crystal & space group & system & observed & functional & remark & result \\
\hline
Si₄O₅N₂/Si(001) stack & - & O atom (bonded to 2 Si at 1.68 Å with an angle of 145°; 3.7 Å from the defect's centre; 2.7 Å into the amorphous Si4O5N2 from the interface) at interstitial H (charge +1; 4.9 Å into the amorphous Si4O5N2 from the interface) in a stack & - & PBEsol ΔSCF on HSE06 geometries & atoms' shifts narrowly missed their lab check; one small model of the interface & O 1s BE shift vs. the same atom without the defect 0.43 eV; O 1s chemical shift due to initial-state effects, relative to the same atom in the defect-free system 0.45 eV; contribution of final-state screening to the oxygen 1s XPS shift compared with the same atom without the defect -0.02 eV \\
β-silicon nitride & P6₃/m & - & formation enthalpy -828 kJ/mol (powder, 298.15 K, fluorine combustion calorimetry) & RPBE//rev-vdW-DF2 & not checked against measurements; has imaginary modes & E_form -0.88 eV atom⁻¹ \\
In-Ga-Zn oxide (amorphous, 1:2:1 metal atomic ratio) & - & H atom (of a hydroxyl; nearest O at 0.969 and 2.32 Å; its O has Ga at 2.15 Å (which has 5 O), In at 2.19 Å (6 O), In at 2.27 Å (3 O)) at interstitial H (charge -1; as a hydroxyl; nearest metals In at 2.6 Å, Ga at 2.6 Å, In at 2.6 Å, Ga at 2.9 Å and Ga at 3.3 Å) & - & LAK on r2SCAN geometries & such values missed their lab check, which had only other elements; a learned potential made the glass; metals trap two of the electrons, and in HSE06 such forms are almost never as stable as charge +1; includes a lasting rearrangement of the glass & ²H quadrupole coupling constant C_Q 0.288 MHz; asymmetry ηQ of the quadrupole coupling tensor 0.01 \\
In-Ga-Zn oxide (amorphous, 3:1:1 metal atomic ratio) & - & Ga atom (with a share of the trapped electrons; neighbours O at 1.92, 1.94 and 2.04 Å; nearest metal In at 2.76 Å; 1.43 Å from the defect) at an O vacancy holding one H (charge -1; as H on metal; the missing O was bonded to 3 In and 1 Ga; nearest metals Ga at 1.4 Å, In at 2.0 Å, In at 2.5 Å, In at 3.6 Å and Ga at 3.9 Å) & - & HSE06 ΔSCF on r2SCAN geometries & not checked against measurements; a learned potential made the glass; metals trap two of the electrons, and in HSE06 such forms are almost never as stable as charge +1; without the cell's charged background, about 0.2 eV higher per unit of positive charge & Ga 2p chemical shift in binding energy, referenced to the average of all Ga sites in the defect-free film -0.06 eV \\